trigonal copper cadmium tin selenide (Cu2CdSnSe4) in P-3m1, at 5 gigapascals by PBEsol -> volume 23.5 Å³ per atom; vs measured: Cu2CdSnSe4 (I-42m) at ambient pressure: volume 24.26 Å³/atom (diffraction)
rhombohedral Co2PtNi2 in R-3m, under biaxial strain of +1.6% in the (0001) plane, other dimensions fixed by PBEsol -> magnetic moment 1.03 μB per atom